First-principles data

orthorhombic tridymite (SiO2) (C2221), +2% biaxial strain in the (001) plane by PBE -> a-axis length 5.135 Å, cell parameter along the b axis 9.080 Å, c lattice constant 8.415 Å, calculated density 2.034 g/cm³, mean distance to the closest neighbouring atom 1.631 Å, shortest bond length from O to its first coordination sphere 1.625 Å; vs measured: SiO2 (C2221): a = 5.034, b = 8.755, c = 8.212 Å (diffraction, on the paper's own axes); unstrained SiO2 (α-tridymite, C2221): density = 2.26 g/cm³
Ba2ZrTiO6 (Amm2), +1.5% biaxial strain in the (001) plane by PBEsol -> a-axis length 8.184 Å, cell parameter along the b axis 5.920 Å, c lattice constant 5.812 Å, calculated density 6.013 g/cm³, mean distance to the closest neighbouring atom 2.122 Å, shortest bond length from Ba to its first coordination sphere 2.785 Å
trigonal TaW2SnSe3S5 (P3m1, no. 156), (0001) in-plane biaxial strain of +1.6% by PBE+D3(BJ) -> a-axis length 3.368 Å, shortest bond length from W to its first coordination sphere 2.446 Å, longest W–X distance (X = first-shell neighbor) 2.561 Å
orthorhombic Gd3FeTl10 (Pmmm, no. 47) by PBE+U -> a-axis length 3.436 Å, cell parameter along the b axis 5.508 Å, c lattice constant 20.60 Å
rhombohedral Cs4DyV3S9 (R3, no. 146) by PBE -> a-axis length 13.72 Å, c lattice constant 9.165 Å
rhombohedral Mn2PBr (R3m, no. 160), under 1.5 GPa by rev-vdW-DF2 -> a-axis length 3.439 Å, c lattice constant 21.71 Å, calculated density 4.947 g/cm³, mean distance to the closest neighbouring atom 2.364 Å, shortest bond length from P to its first coordination sphere 2.193 Å, longest P–X distance (X = first-shell neighbor) 2.193 Å
trigonal NbMoN2 (P3m1, no. 156) by PBE -> a-axis length 3.131 Å, c lattice constant 5.973 Å, calculated density 7.099 g/cm³, mean distance to the closest neighbouring atom 1.968 Å, shortest bond length from N to its first coordination sphere 1.952 Å, longest N–X distance (X = first-shell neighbor) 2.086 Å
Mg7SiN6 (Ibam), -1.6% biaxial strain in the (001) plane by PBE -> a-axis length 5.402 Å, cell parameter along the b axis 10.11 Å, c lattice constant 11.68 Å, calculated density 2.938 g/cm³, mean distance to the closest neighbouring atom 1.973 Å, shortest bond length from N to its first coordination sphere 1.757 Å
monoclinic FeNiO2 (C2/m, no. 12), uniaxial strain ∥ [010]: +1% by PBEsol -> a-axis length 5.333 Å, cell parameter along the b axis 2.870 Å, c lattice constant 4.977 Å, calculated density 6.681 g/cm³, mean distance to the closest neighbouring atom 2.058 Å, shortest bond length from O to its first coordination sphere 2.048 Å
tetragonal ZrTaCu2 (P4mm, no. 99), under 6 GPa by PBEsol -> a-axis length 4.395 Å, c lattice constant 9.375 Å, calculated density 10.98 g/cm³, mean distance to the closest neighbouring atom 2.660 Å, shortest bond length from Zr to its first coordination sphere 2.681 Å, longest Zr–X distance (X = first-shell neighbor) 3.239 Å
orthorhombic CsScMn2F10 (Pmma, no. 51) by PBE+U -> a-axis length 7.807 Å, cell parameter along the b axis 7.450 Å, c lattice constant 6.984 Å
orthorhombic SrBaZr2O6 (Pmm2, no. 25) by PBEsol -> a-axis length 4.155 Å, cell parameter along the b axis 8.303 Å, c lattice constant 4.173 Å, calculated density 5.807 g/cm³, mean distance to the closest neighbouring atom 2.209 Å
α-Si3N4 (P31c) by PBEsol -> a-axis length 7.771 Å, c lattice constant 5.633 Å, calculated density 3.163 g/cm³, mean distance to the closest neighbouring atom 1.731 Å; vs measured: a = 7.752, c = 5.62 Å (α, wool, X-ray diffraction), density = 3.2 g/cm³ (α, ceramic, hot pressed)
hexagonal WSnS4 (P-6m2, no. 187) by PBE+D3(BJ) -> a-axis length 3.361 Å, c lattice constant 11.97 Å, calculated density 6.109 g/cm³, mean distance to the closest neighbouring atom 2.500 Å
orthorhombic Pb3Cr2O7 (Cmc21, no. 36) by PBE+U -> a-axis length 23.77 Å, cell parameter along the b axis 5.357 Å, c lattice constant 5.433 Å
MgAl2O4 (R3m) by PBEsol -> a-axis length 5.704 Å, c lattice constant 14.09 Å, calculated density 3.570 g/cm³, mean distance to the closest neighbouring atom 1.868 Å, min. NN distance for Al 1.823 Å; vs measured: MgAl2O4 (spinel, Fd-3m): density = 3.55 g/cm³ (given as specific gravity)
tetragonal TaVS5 (I4mm, no. 107), under 2 GPa by PBEsol -> a-axis length 6.236 Å, c lattice constant 10.73 Å, calculated density 3.120 g/cm³, mean distance to the closest neighbouring atom 2.186 Å, shortest bond length from V to its first coordination sphere 2.128 Å, longest V–X distance (X = first-shell neighbor) 2.206 Å
orthorhombic TaWMo2Se8 (Pmm2, no. 25), (010) in-plane biaxial strain of +2% by PBE+D3(BJ) -> a-axis length 3.384 Å, cell parameter along the b axis 12.54 Å, c lattice constant 5.869 Å, calculated density 7.926 g/cm³, mean distance to the closest neighbouring atom 2.554 Å, shortest bond length from Ta to its first coordination sphere 2.578 Å
orthorhombic CdCrNiO4 (Cmcm, no. 63) by PBE+U -> a-axis length 6.041 Å, cell parameter along the b axis 9.190 Å, c lattice constant 6.555 Å
tetragonal CeTi2Ga2Sb (P4mm, no. 99), under 2 GPa by PBE -> a-axis length 4.054 Å, c lattice constant 7.663 Å, calculated density 6.554 g/cm³, mean distance to the closest neighbouring atom 2.765 Å
8H-zinc sulfide, uniaxial strain ∥ [0001]: +3% by PBE -> a-axis length 3.823 Å, c lattice constant 25.92 Å, calculated density 3.945 g/cm³, mean distance to the closest neighbouring atom 2.364 Å, shortest bond length from S to its first coordination sphere 2.363 Å, longest S–X distance (X = first-shell neighbor) 2.398 Å; vs measured: unstrained ZnS (8H, P63mc): a = 3.82, c = 24.96 Å; unstrained ZnS (wurtzite, P63mc): density = 4 g/cm³ (specific gravity)
monoclinic zinc metatitanate (C2/m, no. 12) by PBEsol -> a-axis length 12.82 Å, cell parameter along the b axis 3.166 Å, c lattice constant 5.814 Å, calculated density 4.639 g/cm³, mean distance to the closest neighbouring atom 1.856 Å, β (conventional cell) 101.9 degrees; vs measured: ZnTiO3 (R-3): density = 5.12 g/cm³ (298 K)
monoclinic PtPdNi2Ge4 (Pm, no. 6) by PBEsol -> a-axis length 5.479 Å, cell parameter along the b axis 3.554 Å, c lattice constant 6.000 Å, calculated density 10.08 g/cm³, mean distance to the closest neighbouring atom 2.388 Å, β (conventional cell) 90.21 degrees
Nb4S5Se3 (P3m1), +1% biaxial strain in the (0001) plane by r2SCAN+D3(BJ) -> a-axis length 3.410 Å, c lattice constant 24.81 Å, calculated density 5.109 g/cm³, mean distance to the closest neighbouring atom 2.521 Å, shortest bond length from Nb to its first coordination sphere 2.471 Å, longest Nb–X distance (X = first-shell neighbor) 2.605 Å
rhombohedral Fe3Co4 (R-3m, no. 166) by LDA -> a-axis length 2.383 Å, c lattice constant 40.94 Å, calculated density 9.981 g/cm³, mean distance to the closest neighbouring atom 2.372 Å
trigonal Sn5SiGe6 (P3m1, no. 156), (11-20) in-plane biaxial strain of +3% by PBEsol -> a-axis length 4.301 Å, c lattice constant 21.81 Å, calculated density 5.153 g/cm³, mean distance to the closest neighbouring atom 2.591 Å, shortest bond length from Si to its first coordination sphere 2.544 Å, longest Si–X distance (X = first-shell neighbor) 2.645 Å
MgNiO2 (R-3m), -1.2% biaxial strain in the (0001) plane by PBEsol -> a-axis length 2.944 Å, c lattice constant 14.31 Å, calculated density 5.334 g/cm³, mean distance to the closest neighbouring atom 2.075 Å, shortest bond length from Ni to its first coordination sphere 2.080 Å, longest Ni–X distance (X = first-shell neighbor) 2.080 Å
CaHI (P63/mmc) by PBE -> a-axis length 4.050 Å, c lattice constant 9.572 Å, calculated density 4.102 g/cm³, mean distance to the closest neighbouring atom 2.674 Å; vs measured: CaHI (PbFCl type, P4/nmm): density = 3.76 g/cm³
tetragonal Ca6SnGeO2 (I4/mmm, no. 139) by PBEsol -> a-axis length 6.681 Å, c lattice constant 9.472 Å, calculated density 3.643 g/cm³, mean distance to the closest neighbouring atom 2.559 Å
cubic LiOsCa2O6 (Fm-3m, no. 225), under 12 GPa by PBE -> a-axis length 7.481 Å, calculated density 5.921 g/cm³, mean distance to the closest neighbouring atom 2.019 Å, shortest bond length from Ca to its first coordination sphere 2.645 Å, longest Ca–X distance (X = first-shell neighbor) 2.645 Å, volumetric change -8.922 %
orthorhombic WCrSi4 (Cmmm, no. 65), (001) in-plane biaxial strain of +0.8% by LDA -> a-axis length 4.464 Å, cell parameter along the b axis 7.702 Å, c lattice constant 4.407 Å, calculated density 7.632 g/cm³, mean distance to the closest neighbouring atom 2.528 Å, shortest bond length from Si to its first coordination sphere 2.492 Å
monoclinic Ca2IrNiO6 (P21/c, no. 14) by PBE+U -> a-axis length 5.396 Å, cell parameter along the b axis 5.619 Å, c lattice constant 9.408 Å, β (conventional cell) 124.8 degrees